Computed values

* cubic LaIrGe (001) (#198), 12.9 Å slab: DFT (LDA) E_vac − E_F 3.7 eV
* cubic TaZn7 (#225), neutral missing Zn atom (next to 2 Ta and 10 Zn), 32 atoms/cell: hybrid DFT (HSE06) DOS within ~0.4 eV of E_F 0.263 states/eV per atom
* orthorhombic Pb3SnSeTe3 (#25), neutral interstitial Te, 32-atom cell, chemical potentials of the pure elements: BLYP (remark: doubtful: it includes the strain energy of another functional's geometry) defect formation energy 2.5 eV
* monoclinic GaAlPSb (010) (#8), 10.2 Å slab: mBEEF (remark: doubtful: it includes the strain energy of another functional's geometry) surface energy 0.5 J/m²
* wurtzite InP (#186): hybrid DFT (HSE06) calculated maximum bandgap in the neighbourhood of the Fermi energy 1.446 eV, calculated energy gap between occupied and unoccupied states 1.446 eV [experiment: InP (P63mc): band gap 1.42 eV (nanostructure, 300 K, photoluminescence)]
* orthorhombic Sr2Au4Ga3Al (#21): vdW-DF3-opt1 DOS within ~0.4 eV of E_F 0.446 states/eV per atom
* tetragonal Mg2Pt9Sb (#123), neutral missing Pt atom (site 2 of 4), 24 atoms/cell: DFT (PBEsol) DOS within ~0.4 eV of E_F 0.604 states/eV per atom
* juangodoyite Na2CuC2O6, Pb substituting for Na, substituted fraction x = 1/8: DSH calculated energy gap between occupied and unoccupied states 4.345 eV, M_tot per cell 3 μB, maximum local spin moment 0.883 μB